compound; space group; system; method; remark; result; measured
Zn2Mg3O5; R-3m, rhombohedral; under 4 GPa; r2SCAN+rVV10; -; calculated E_gap 3.27 eV; -
4H diamond (carbon); -; -; CHGNet 0.3.0 (machine-learned potential); -; ΔE vs. the cubic diamond phase 24.79 meV per atom; -
AlGaInSb3; P3m1, trigonal; -; PET-MAD-S 1.6+D3(BJ) (machine-learned potential); -; "elastic stiffness constant C44 21.88 GPa; Hill-averaged Poisson ratio 0.283; Vickers hardness (empirical model) 3.681 GPa; longitudinal wave velocity of the polycrystalline aggregate 3.929 km/s; transverse sound velocity vt of the polycrystalline aggregate 2.161 km/s; θD from the mean sound velocity 229.3 K"; -
SrLa2SnO6; P21/c; -; SCAN; -; calculated E_gap 2.28 eV; -
TiNbN2; P-6m2, hexagonal; -; PET-OMat-S (machine-learned potential); -; lowest ω_opt(Γ) (< 0 if imaginary) 221.6 cm-1; -
Al4TeSe2S; P3m1; -; PET-OMat-S+D3(BJ) (machine-learned potential); -; B0 28 GPa; -
WRb2Cl6; Fm-3m, cubic; -; r²SCAN; -; DOS within ~0.2 eV of EF 1.246 states/eV per atom; -
AlVO4; Cmmm; -; r²SCAN; -; electron effective mass 0.94 m_0; -
MgGeO2; Amm2, orthorhombic; under 5 GPa; GGA-PBEsol; -; average volume per atom 11.0 Å³ per atom; -
Ga2Ag; P4/mmm, tetragonal; -; GGA-PBE; -; "DOS within ~0.2 eV of EF 0.339 states/eV per atom; mean carrier speed at the Fermi energy 10.17 10⁵ m/s"; -
silver lead pyrophosphate (Ag2PbP2O7); P-1, triclinic; -; GGA-PBEsol; doubtful; hole effective mass (harmonic mean over directions) 6.155 m_0; -
silicon diselenide (SiSe2); Ibam, orthorhombic; -; PBE+D3(BJ); -; average volume per atom 27.0 Å³ per atom; volume = 28.25 Å³/atom (diffraction)